Simulation summary

Zn2CdSeTe2 (C222, orthorhombic) / PBEsol / average volume per atom 25.0 Å^3/atom
SnCdPb2Se2S2 (P2/m, monoclinic), 2 + 2 superlattice / r²SCAN / average volume per atom 25.8 Å^3/atom
chalcopyrite ZnSiAs2 / r²SCAN / average volume per atom 21.5 Å^3/atom
SnGeSTe (R3m, rhombohedral) / r²SCAN / average volume per atom 26.9 Å^3/atom
Ir3Co3Ti2 (R-3m, rhombohedral), 1 + 1 superlattice / r²SCAN+rVV10 (remark: doubtful: a missing or small moment may come from starting with too little spin, or none) / average volume per atom 12.8 Å^3/atom
RuFeBa2O6 (Fm-3m, cubic) / PBEsol / average volume per atom 12.6 Å^3/atom
Sc2SbS (R-3m, rhombohedral) / PET-OMat-S (machine-learned potential) / average volume per atom 21.4 Å^3/atom
CdCN2 (R-3m, rhombohedral) / HSE06 / average volume per atom 13.3 Å^3/atom [experiment: volume 13.10 Å³/atom (diffraction)]
Mg4Ca2Se3S3 (P2/m, monoclinic), 1 + 1 superlattice / r²SCAN / average volume per atom 20.8 Å^3/atom
GaInCu2O4 (R-3m, rhombohedral), 2 + 2 superlattice / r²SCAN / average volume per atom 12.3 Å^3/atom
AuCuNiSr (Pc, monoclinic), 2 + 2 superlattice / PET-OMat-S (machine-learned potential) / average volume per atom 21.3 Å^3/atom
Ni2Sn2Al (P-3m1) / HSE12s / average volume per atom 16.3 Å^3/atom
AgCo2 (I4/mmm, tetragonal) / PBEsol / average volume per atom 12.6 Å^3/atom
RuPd5 (Cmmm, orthorhombic) / SevenNet-0 (machine-learned potential) / average volume per atom 15.2 Å^3/atom
CdAgNaSeS (P3m1, trigonal), 1 + 1 superlattice / r²SCAN-L / average volume per atom 22.8 Å^3/atom
A15 SnNb3 / PET-OMat-S (machine-learned potential) / average volume per atom 18.9 Å^3/atom [experiment: volume 18.33 Å³/atom (diffraction)]
Au3InSb (Pmmn, orthorhombic) / r²SCAN / average volume per atom 21.4 Å^3/atom
SnZrSe2S2 (P-4, tetragonal), 2 + 2 superlattice / PBEsol / average volume per atom 29.2 Å^3/atom
Au4In4SnBi (P3m1), 1 + 1 superlattice / PBEsol / average volume per atom 24.3 Å^3/atom
Pb3SnSe4 (C2/m) / r²SCAN / average volume per atom 29.0 Å^3/atom
In2Ag2SeSTe2 (R3m, rhombohedral), 1 + 1 superlattice / r²SCAN / average volume per atom 30.4 Å^3/atom
Co2RhIrMo4 (P4/mmm, tetragonal), 1 + 1 superlattice / PBEsol / average volume per atom 13.5 Å^3/atom
PtFeNb2Ta2 (Cmmm, orthorhombic), 2 + 2 superlattice / PBEsol / average volume per atom 16.3 Å^3/atom
Pt10SnPb (Pmmm), 1 + 1 superlattice / PET-OMat-S (machine-learned potential) / average volume per atom 16.6 Å^3/atom
Pt3PdCoNiSi6 (Pm) / HSE06 / average volume per atom 13.2 Å^3/atom
Cu3Pt (Pm-3m, cubic) / PET-OMat-S (machine-learned potential) / average volume per atom 12.8 Å^3/atom
A15 V3Si / PBEsol / average volume per atom 12.6 Å^3/atom [experiment: volume 13.24 Å³/atom (diffraction)]
hcp Ag (P63/mmc, hexagonal) / r²SCAN / average volume per atom 17.3 Å^3/atom [experiment: volume 17.81 Å³/atom (diffraction)]
Cu2NiCoNbTi (P-3m1, trigonal), 2 + 2 superlattice / PBEsol / average volume per atom 12.6 Å^3/atom
CsCN (R3m, rhombohedral) / HSE06 / average volume per atom 26.2 Å^3/atom
SnSiC (I-4m2, tetragonal) / PET-OMat-S (machine-learned potential) / average volume per atom 17.0 Å^3/atom
MgSrBa2Se2S2 (Pm, monoclinic), 3 + 3 superlattice / HSE06 / average volume per atom 29.1 Å^3/atom